Simulation summary

formula	symmetry	case	measured	method	remark	result
TiRhPdCu	Pmmm, no. 47	neutral missing Ti atom, 32-atom cell	-	DFT (PBEsol)	-	density of states within about 0.4 eV of the Fermi level 0.458 states/eV per atom
(10-10) Co2Ga2Ge surface	P-3m1, no. 164	6.8 Å film	-	r2SCAN meta-GGA	-	surface energy 1.85 J/m2
(100) UMn4P2 surface	P4_2/mnm, no. 136	7.0 Å film	-	DFT (PBEsol)	doubtful	net moment 0.45 μB/atom
BaFe2Al9	P6/mmm, no. 191	neutral missing Fe atom, 24-atom cell, from the pure elements	-	MACE-MPA-0 (machine-learned potential)	-	defect formation energy 1.62 eV
TaNb5As2P4	P1, no. 1	neutral P on the Ta site, 48-atom cell	-	r2SCAN meta-GGA	-	computed gap between filled and empty levels 0.000 eV
Ni4Co3In3	P2/m, no. 10	-	-	HSE06 hybrid DFT	-	density of states within about 0.4 eV of the Fermi level 0.297 states/eV per atom; spin polarisation near the Fermi level -6.46 %; largest spin moment on one atom 2.242 μB
Fe2Rh4Pt3	C2/m, no. 12	-	-	DFT (PBEsol)	not the ground state	volume 13.7 Å³/atom
Ta2NbC3	P-3m1, no. 164	-	-	optB88-vdW	doubtful: it includes the strain energy of another functional's geometry	energy of formation -0.73 eV/atom
(11-20) ordered Zr0.5Ti0.5As surface	P6_3mc, no. 186	7.4 Å film	-	HSE06 hybrid DFT	-	computed band gap 0.00 eV
gallium niobate (GaNbO4)	I-4, no. 82	Ge dopant on a Ga site, 1 in 4	-	MGGAC	-	net spin moment of the cell 1.002 μB; largest spin moment on one atom 0.282 μB
rock salt germanium monotelluride	-	-	GeTe (R3m): bulk modulus = 36.7 GPa (resonant ultrasound spectroscopy at room temperature)	rev-vdW-DF2	-	bulk modulus 50 GPa
IrSnSe4	C2/m	-	-	DFT-LDA	-	density of states within about 0.2 eV of the Fermi level 0.646 states/eV per atom
Ta3Cu2	I4/mmm, no. 139	neutral missing Cu atom, 25-atom cell, Cu-rich	-	PET-OMat-S (machine-learned potential)	-	defect formation energy 1.48 eV
SrCuGa2Al	I-4m2, no. 119	Cd dopant on a Ga site, 1 in 10	-	r2SCAN meta-GGA	-	density of states within about 0.4 eV of the Fermi level 0.346 states/eV per atom
AgS2	Fmmm, no. 69	Cu dopant on an Ag site, 1 in 10	-	r2SCAN+D3(BJ)	-	lattice constant a 3.678 Å; lattice constant b 10.50 Å; lattice constant c 12.71 Å; mean distance from the doped site to its 4 nearest neighbours 2.341 Å; change in volume per atom -0.737 %
Sr2Cu3S4O	Imm2	-	-	r2SCAN meta-GGA	-	density of states within about 0.4 eV of the Fermi level 0.481 states/eV per atom
(11-20) VTlF2 surface	R-3m, no. 166	9.8 Å film	-	HSEsol	doubtful: this k-mesh is coarse for a metal	work function 2.60 eV
(10-10) Mg2LaAu4Zn surface	R-3m, no. 166	6.5 Å film	-	r2SCAN meta-GGA	-	work function 3.50 eV
Bi4As3	R-3m, no. 166	Pb dopant on a Bi site (3-fold site), 1 in 16	-	MACE-MPA-0 (machine-learned potential)	-	substitution energy -0.12 eV
HfCuZn	P-62m, no. 189	-	-	r2SCAN+SOC	doubtful: it includes the strain energy of another functional's geometry	energy of formation -0.25 eV/atom
TiMoS2Se2	P3m1, no. 156	-	-	HSE12	-	density of states within about 0.4 eV of the Fermi level 0.098 states/eV per atom
In4Ga2P5As	Cm, no. 8	neutral missing P atom (site 3 of 5), 36-atom cell	-	HSE06 hybrid DFT	-	computed widest gap near the Fermi level 0.445 eV; computed gap between filled and empty levels 0.000 eV
LaRh2NiGa4	R-3m	(10-10) surface, 6.0 Å film	-	HSE06 hybrid DFT	-	work function 3.96 eV
BiSbV2O8	Pnc2	-	-	HSE06 hybrid DFT	-	volume 13.4 Å³/atom